Calculated properties

Compound & Symmetry & Case & Theory & Remark & Result & lab value \\
\hline
L12 Pt$_3$Mn & - & spins antiparallel between neighbouring (111) planes & DFT (PBE) & - & calculated density 17.50 g/cc; mean nearest-neighbour distance 2.780 angstrom & - \\
Sb2GaPAs2 & Imm2 & - & DFT (PBEsol) & - & calculated density 5.127 g/cc; mean nearest-neighbour distance 2.553 angstrom; lattice parameter along the a axis 3.897 angstrom; b 3.930 angstrom; lattice parameter c 20.89 angstrom; average of the 4 shortest interatomic distances from the Sb site 2.740 angstrom & - \\
galena (lead sulfide) & Fm$\bar{3}$m, No. 225 & +1% [110] uniaxial strain & DFT (PBEsol) & - & calculated density 7.704 g/cc; mean nearest-neighbour distance 2.950 angstrom; smallest first-neighbour distance of lead 2.950 angstrom; distance from lead to the furthest atom in its first coordination sphere 2.957 angstrom; mean ε$_{trans}$ -0.315 % & unstrained PbS (cubic, Fm-3m): density 7500 kg/m³ (299 K) \\
SrSiN$_2$ & P4/nmm, No. 129 & - & DFT (PBE) & - & calculated density 4.614 g/cc; mean nearest-neighbour distance 1.996 angstrom; lattice parameter along the a axis 3.673 angstrom; lattice parameter c 7.667 angstrom; average of the 5 shortest interatomic distances from the Si site 1.919 angstrom & - \\
InB$_3$N$_4$ & P3m1, No. 156 & - & DFT (PBEsol) & - & calculated density 5.356 g/cc; mean nearest-neighbour distance 1.605 angstrom; lattice parameter along the a axis 2.753 angstrom; lattice parameter c 9.600 angstrom; average of the 4 shortest interatomic distances from the B site 1.637 angstrom & - \\
wurtzite GaAs & P63mc & - & DFT (PBEsol) & doubtful & calculated density 5.218 g/cc & GaAs (cubic, F-43m): density 5.3 g/cm³ (single crystal) \\
GeSi3O8 & Immm & - & DFT (PBE) & - & calculated density 4.659 g/cc; mean nearest-neighbour distance 1.789 angstrom; lattice parameter along the a axis 6.060 angstrom; b 6.103 angstrom; lattice parameter c 10.98 angstrom & - \\
AgGaSSe & P$\bar{6}$m2, No. 187 & - & r2SCAN+D3(BJ) & - & calculated density 4.933 g/cc; mean nearest-neighbour distance 2.400 angstrom; lattice parameter along the a axis 3.877 angstrom; lattice parameter c 14.93 angstrom; average of the 4 shortest interatomic distances from the Ag site 2.474 angstrom & - \\
CsKAgBiBr$_6$ & F$\bar{4}$3m, No. 216 & biaxially strained by +0.75% in the (110) plane & DFT (PBEsol) & - & calculated density 4.603 g/cc; mean nearest-neighbour distance 2.990 angstrom; smallest first-neighbour distance of potassium 3.912 angstrom; distance from potassium to the furthest atom in its first coordination sphere 3.973 angstrom; out-of-plane strain normal to (110) -0.806 % & - \\
NaAgPdH$_4$ & P4$_2$/mmc, No. 131 & - & DFT (PBE) & - & calculated density 4.870 g/cc; mean nearest-neighbour distance 1.869 angstrom; lattice parameter along the a axis 5.214 angstrom; lattice parameter c 6.053 angstrom & - \\
Pb$_2$ZrSnO$_6$ & Pmm2, No. 25 & - & DFT (PBEsol) & - & calculated density 8.550 g/cc; mean nearest-neighbour distance 2.122 angstrom; lattice parameter along the a axis 4.099 angstrom; b 8.155 angstrom; lattice parameter c 4.185 angstrom; average of the 5 shortest interatomic distances from the Zr site 2.055 angstrom & - \\
Sc$_2$NF$_2$Br & P$\bar{6}$m2, No. 187 & - & DFT-LDA & - & calculated density 4.419 g/cc; mean nearest-neighbour distance 2.202 angstrom; lattice parameter along the a axis 3.659 angstrom; lattice parameter c 14.38 angstrom; average distance from the Sc site to the atoms in its nearest-neighbour shell 2.126 angstrom & - \\
Fe$_6$PdSn$_4$ & R$\bar{3}$m, No. 166 & - & DFT (PBEsol) & - & calculated density 9.231 g/cc; mean nearest-neighbour distance 2.529 angstrom; lattice parameter along the a axis 5.266 angstrom; lattice parameter c 20.59 angstrom; average of the 2 shortest interatomic distances from the Pd site 2.567 angstrom & - \\
C15 ScAl2 & Fd-3m & - & DFT (PBEsol) & - & calculated density 3.081 g/cc; mean nearest-neighbour distance 2.814 angstrom; lattice parameter along the a axis 7.527 angstrom; average of the 6 shortest interatomic distances from the Al site 2.661 angstrom & density 3.017 g/cm³ (X-ray density), a = 7.58 Å (powder XRD) \\
Sr$_2$BiNbO$_6$ & Amm2, No. 38 & - & DFT (r2SCAN) & - & calculated density 4.129 g/cc; mean nearest-neighbour distance 2.027 angstrom; lattice parameter along the a axis 7.739 angstrom; b 6.125 angstrom; lattice parameter c 9.724 angstrom; average of the 3 shortest interatomic distances from the Sr site 2.474 angstrom & - \\
Co$_4$HfTiGe$_4$ & Cmmm, No. 65 & - & DFT (PBEsol) & - & calculated density 9.063 g/cc; mean nearest-neighbour distance 2.392 angstrom; lattice parameter along the a axis 5.267 angstrom; b 9.941 angstrom; lattice parameter c 5.267 angstrom; average of the 16 shortest interatomic distances from the Ti site 2.997 angstrom & - \\
SrCaTi2O6 & R3m & - & DFT (PBEsol) & - & calculated density 4.543 g/cc; mean nearest-neighbour distance 2.008 angstrom; lattice parameter along the a axis 5.471 angstrom; lattice parameter c 13.51 angstrom; average of the 12 shortest interatomic distances from the Sr site 2.746 angstrom & - \\
AlCu & R-3m & - & DFT (PBE) & - & calculated density 5.416 g/cc; mean nearest-neighbour distance 2.616 angstrom; lattice parameter along the a axis 2.788 angstrom; lattice parameter c 12.37 angstrom; average of the 12 shortest interatomic distances from the Al site 2.702 angstrom & AlCu (η, C2/m): density 5.31 g/cm³ \\
TaVSe$_5$ & I4mm, No. 107 & - & DFT (PBEsol) & - & calculated density 4.116 g/cc; mean nearest-neighbour distance 2.332 angstrom; lattice parameter along the a axis 6.577 angstrom; lattice parameter c 11.69 angstrom; average of the 2 shortest interatomic distances from the Se site 2.386 angstrom & - \\
cobalt blue (CoAl$_2$O$_4$) & - & biaxially strained by +3.6% in the (001) plane & DFT (PBEsol) & - & calculated density 4.317 g/cc; mean nearest-neighbour distance 1.903 angstrom; smallest first-neighbour distance of oxygen 1.892 angstrom; distance from oxygen to the furthest atom in its first coordination sphere 1.972 angstrom; out-of-plane strain normal to (001) -3.997 % & unstrained CoAl2O4 (spinel, Fd-3m): density 4.5 g/cm³ (X-ray density) \\
Ba$_2$AgSb & Fm$\bar{3}$m, No. 225 & biaxially strained by -0.5% in the (110) plane & DFT (PBE) & - & calculated density 5.793 g/cc; mean nearest-neighbour distance 3.597 angstrom; smallest first-neighbour distance of antimony 3.599 angstrom; distance from antimony to the furthest atom in its first coordination sphere 3.616 angstrom; out-of-plane strain normal to (110) 0.336 % & - \\
Mo$_3$Cr$_3$Ga$_2$ & R32, No. 155 & - & DFT (PBEsol) & - & calculated density 9.061 g/cc; mean nearest-neighbour distance 2.431 angstrom; lattice parameter along the a axis 6.721 angstrom; lattice parameter c 8.198 angstrom; average of the 12 shortest interatomic distances from the Ga site 2.654 angstrom & - \\
cubic SrHfO3 & Pm-3m & - & DFT (PBE) & - & calculated density 7.358 g/cc; mean nearest-neighbour distance 2.241 angstrom; lattice parameter along the a axis 4.139 angstrom; shortest interatomic distance involving Hf 2.069 angstrom & a = 4.08 Å (E2_1 (perovskite type), listed as cubic, diffraction); SrHfO3 (orthorhombic perovskite, Pnma): density 7.6 g/cm³ \\
TiNbRu$_4$NiAl$_3$ & Amm2, No. 38 & - & DFT (PBEsol) & - & calculated density 8.314 g/cc; mean nearest-neighbour distance 2.550 angstrom; lattice parameter along the a axis 3.082 angstrom; b 4.240 angstrom; lattice parameter c 20.93 angstrom; average of the 14 shortest interatomic distances from the Ni site 2.779 angstrom & - \\